First-principles data

## NiPtAu2 (P2/m)
EAM (force field) results
volume: 15 Å³ per atom

## rhombohedral TaWTi2C4 (R3m)
r²SCAN results
volume: 10 Å³ per atom

## orthorhombic V6Cu3Ag (Amm2)
PBEsol results
volume: 13 Å³ per atom

## δ′-NbN (P63/mmc), at 5 GPa
PET-OMAD-S (machine-learned potential) results
volume: 10 Å³ per atom
experiment: NbN (P63/mmc) at ambient pressure: volume 10.55 Å³/atom (diffraction)

## rhombohedral NbAgCo3Ni (R3m), ε_biax = +0.75% in the (0001) plane
PBEsol results
volume: 12 Å³ per atom

## trigonal In2GaN3 (P-3m1), uniaxial strain ∥ [0001]: +1.5%
r²SCAN results
volume: 12 Å³ per atom

## monoclinic Ge5SSeTe3 (Cm)
optB86b-vdW results
volume: 25 Å³ per atom

## tetragonal Hg4CdS5 (I-4m2)
PBEsol results
volume: 25 Å³ per atom

## WGe2 (I4/mmm), +1% biaxial strain in the (001) plane
r²SCAN results
volume: 15 Å³ per atom

## cubic PdSn (P213)
LDA results
volume: 18 Å³ per atom
experiment: PdSn (Pnma): volume 18.74 Å³/atom (diffraction)

## tetragonal Hg2AgAlS4 (I-42m)
r²SCAN results
volume: 24 Å³ per atom

## orthorhombic Y2AgGa (Amm2)
SCAN results
volume: 24 Å³ per atom

## orthorhombic NbGe2 (Fddd)
PBEsol results
volume: 16 Å³ per atom

## hexagonal ZnMoN2 (P63/mmc)
PBEsol results
volume: 10 Å³ per atom

## tetragonal FeRu3Pt4 (I4/mmm)
MACE-MPA-0 (machine-learned potential) results
remark: not the ground state
volume: 15 Å³ per atom

## monoclinic MgZn2Ge3As6 (C2)
HSE06 results
volume: 23 Å³ per atom

## Si2STeSe2 (Cm)
PET-OMAD-S+D3(BJ) (machine-learned potential) results
volume: 26 Å³ per atom

## Y2PtAl3 (R-3m)
LDA results
volume: 18 Å³ per atom

## tetragonal W2B (I4/mcm)
r²SCAN results
volume: 12 Å³ per atom
experiment: volume 12.26 Å³/atom (diffraction)

## monoclinic Zr2AlSi2 (C2/c)
r²SCAN results
volume: 17 Å³ per atom

## rhombohedral In3GaAl3P7 (R3m)
PBEsol results
volume: 22 Å³ per atom

## PNO (P-4)
PET-OMat-S (machine-learned potential) results
volume: 13 Å³ per atom

## cubic Co7Al (Fm-3m)
HSE06 results
volume: 12 Å³ per atom

## cubic K3TeO4Cl (P-43m)
MACE-MPA-0 (machine-learned potential) results
volume: 24 Å³ per atom

## tetragonal Na2HgSiSe4 (I-42m)
HSE06 results
volume: 24 Å³ per atom

## rhombohedral Hg4STe3 (R3m)
PET-OMat-S (machine-learned potential) results
volume: 34 Å³ per atom

## La2SbSe (C2/m)
LDA results
volume: 30 Å³ per atom

## monoclinic NaICl2 (C2/c), ε_biax = +1% in the (001) plane
PBE0 results
volume: 32 Å³ per atom

## rhombohedral K2BaMo2O8 (R-3m), uniaxial strain ∥ [1-100]: +2%
MACE-MPA-0+D3(BJ) (machine-learned potential) results
volume: 18 Å³ per atom

## hexagonal LaAgCuAl3 (P-6m2)
PBEsol results
volume: 18 Å³ per atom

## Li8Al (I4/mmm)
r²SCAN results
volume: 19 Å³ per atom

## orthorhombic Pb2CdS3 (Immm), ε_biax = +1.5% in the (001) plane
HSE06 results
volume: 25 Å³ per atom